Task: estimate the HSE06+D3 result for Cs4Ge(P2Se6)2 (space group Pca2_1).
Answer: E_f -0.7 eV/atom

As measured, Sc5Si3 (P63/mcm) has a formation enthalpy of -719.1 kJ/mol (solute-solvent drop calorimetry at 1473 K).
Task: estimate the MS2 result for Sc5Si3 (scandium silicide) (space group P6_3/mcm).
Answer: E_f -0.8 eV/atom